| formula | symmetry | case | theory | volume [Å³/atom] | experiment |
|---|---|---|---|---|---|
| Bi4Se5 | P-3m1 | - | r²SCAN+rVV10 | 29.5 | - |
| CrTc2O2F7 | C2/c | - | r²SCAN+U | 12.6 | - |
| TlCuFe2Se2S2 | Pm | - | r2SCAN meta-GGA | 25.0 | - |
| SrMnGa2O6 | P21/c | - | r²SCAN+U | 12.9 | - |
| PdTiF6 | Fm-3m | - | r2SCAN meta-GGA | 16.3 | - |
| MgNb | P4/nmm | - | r2SCAN meta-GGA | 20.1 | - |
| YZrSbO6 | Pca21 | no spin | r2SCAN meta-GGA | 12.6 | - |
| gold(I) oxide in the cuprite structure | - | - | r²SCAN+rVV10 | 17.3 | - |
| silver antimony sulfide | Fd-3m | - | r2SCAN meta-GGA | 21.3 | AgSbS2 (C2/c): volume 23.17 Å³/atom (diffraction) |
| In7Ge3 | C2/m | - | r2SCAN meta-GGA | 26.3 | - |
| Ta3Pt4C | P4mm | - | r2SCAN meta-GGA | 14.9 | - |
| Lu2CdS4 | I-42d | - | r2SCAN meta-GGA | 23.0 | Lu2CdS4 (Fd-3m): volume 23.41 Å³/atom (diffraction) |